DFT results

Compound & Symmetry & System & measured & Theory & Remark & Calculated band gap [eV] \\
\hline
Mo₂BaK₂O₈ & R-3m, No. 166 & +2% [1-100] uniaxial strain, lateral dimensions fixed & - & r²SCAN+D3(BJ)-ATM & - & 4.89 \\
ordered Sc₀.₂₅In₀.₂₅Al₀.₅N & P2/m, No. 10 & 2 GPa & - & DFT-HSE06 & - & 3.08 \\
HfScY & I4mm, No. 107 & - & - & MS-PBEl & - & 0.00 \\
Sr2AuBiO6 & C2/m & +1.6% biaxial strain in the (010) plane & - & optB86b-vdW & - & 1.41 \\
Al₃In₃Sb₂As₄ & P3m1, No. 156 & -3% biaxial strain in (11-20), no Poisson relaxation & - & DFT-HSE06 & - & 1.10 \\
Cs2Na2SeTe & P4mm & - & - & DFT-HSE06 & - & 2.83 \\
β-cristobalite-type germanium oxide & I-42d, No. 122 & +2.4% [001] uniaxial strain, lateral dimensions fixed & unstrained GeO2 (rutile, P42/mnm): band gap 4.6 eV (single crystal, spectroscopic ellipsometry) & r²SCAN-L & - & 3.89 \\
CaSr₂B₂O₆ & C2/m, No. 12 & - & - & HSEsol & - & 5.53 \\
BaAsPN4 & Cc & - & - & DFT-HSE06 & - & 3.82 \\
FeCa₂N₂ & C2/m, No. 12 & - & - & DFT-PBEsol & not the ground state & 0.00 \\
NbTiHfGe & P4mm, No. 99 & cell parameters taken from HfTiNbSn & - & WC & - & 0.00 \\
Rh10SnPb & C2/m & - & - & mBEEF & - & 0.00 \\
ordered Sn₀.₂Ge₀.₈ & R3m, No. 160 & 1.5 GPa & - & DFT (LDA) & - & 0.00 \\
ordered Rb₀.₆Na₀.₄I & Immm, No. 71 & - & - & DFT-PBEsol & - & 3.31 \\
AgCu₂Lu₃O₆ & C2/m, No. 12 & - & - & DFT-HSE06 & - & 3.57 \\
Ag₃Pt₂ & R-3m, No. 166 & - & - & DFT-PBEsol & - & 0.00 \\
CuZr₄ & I4/mmm, No. 139 & cell parameters taken from Zr₄Ag & - & r²SCAN+SOC & - & 0.00 \\
Cu2In2SSe3 & C2 & - & CuInS0.5Se1.5 (alloy, I-42d): band gap 1.0 eV (film, spray pyrolysis) & HISS+SOC & - & 1.43 \\
Pd₂La₂O₅ & P4₂/m, No. 84 & +3% [001]/[110] shear strain & - & r²SCAN50+SOC & - & 6.58 \\
In2Ga2AsP2Sb & P2 & +2% biaxial strain in the (100) plane, other dimensions held & - & DFT-HSE06 & - & 0.39 \\
Nb₂HfN & P4/nmm, No. 129 & +1% equibiaxial strain in (001) & - & DFT-HSE06 & - & 0.00 \\
PdRh₂V & P4/mmm, No. 123 & - & - & HSEsol & - & 0.00 \\
NiCo₃Si₈ & Pm-3m, No. 221 & +3% equibiaxial strain in (110) & - & HISS & - & 0.00 \\
PdPtCuHf & Pmmm, No. 47 & - & - & DFT-PBEsol & - & 0.00 \\
NaLiO & P4/nmm, No. 129 & - & - & DD-RSH-CAM & - & 5.12 \\
Ta2GaC MAX phase & P63/mmc & -1.2% biaxial strain in the (0001) plane & - & HISS+SOC & - & 0.00 \\
CuAu-ordered copper aluminium diselenide & - & - & CuAlSe2 (I-42d): band gap 2.5 eV (optical absorption and thermoreflectance) & HSE06+D3(BJ) & - & 2.14 \\
InAgZr₄ & P2/m, No. 10 & - & - & HISS & - & 0.00 \\
AgAsO3 & C2/m & - & - & HISS & - & 3.03 \\
LiNbO3-type ZnTiO3 & R3c & -3% biaxial strain in the (0001) plane & unstrained ZnTiO3 (R-3): band gap 3.1 eV & rev-vdW-DF2 & - & 2.81 \\
Al₂Cu₃Ag₂ & C2/m, No. 12 & -2% axial strain in the [001] direction & - & DFT-HSE06 & - & 0.00 \\
MnZrF6 & R-3 & - & - & PBEsol+SOC & - & 2.40 \\